| compound | space group | functional | bulk modulus [GPa] | measured |
|---|---|---|---|---|
| L12 ScAl3 | - | revTPSS | 93 | bulk modulus = 91.5 GPa (L12 ordered cubic, 298 K) |
| rocksalt ZrC | - | DFT (r2SCAN) | 230 | bulk modulus = 223.1 GPa (rock salt, single crystal, from stiffness constants) |
| CsCl-type LaAg | - | AM05 | 55 | bulk modulus = 48.9 GPa (270 K, from measured elastic constants) |
| stibnite Sb2S3 | Pnma | PBE, Reuss's bound, as under hydrostatic pressure | 11 | bulk modulus = 27.2 GPa (300 K, synchrotron powder XRD) |
| Mg10Si3O14(OH)4 | Pnn2 | r²SCAN+D3 | 156 | Mg10Si3O14(OH)4 (superhydrous phase B, Pnnm): bulk modulus = 132.2 GPa (300 K, Birch-Murnaghan fit, pressure derivative fixed at 5.8, in situ X-ray diffraction) |
| cubic perovskite EuTiO3 | - | HSEsol | 209 | bulk modulus = 180.9 GPa (cubic perovskite, powder, 300 K, high-pressure x-ray diffraction) |
| KPb2Cl5 | P21/c | revPBE | 7 | - |
| Ti2AlN MAX phase | - | OFR2 | 169 | bulk modulus = 169 GPa (powder, synchrotron X-ray diffraction in a diamond anvil cell to about 50 GPa) |
| Bi2ZnB2O7 | Pba2 | LAK | 102 | - |
| orthorhombic LaGaO3 | Pnma | AM05, under hydrostatic pressure | 167 | bulk modulus = 165 GPa (second-order Birch-Murnaghan fit to published V-P data) |
| perovskite KNiF3 | - | r²SCAN+D3 | 92 | bulk modulus = 85.07 GPa (perovskite, 298 K, adiabatic, ultrasonic pulse) |
| cubic perovskite KMgF3 | - | MS2 | 77 | bulk modulus = 75.11 GPa (perovskite, single crystal, 293 K, adiabatic, ultrasonic pulse) |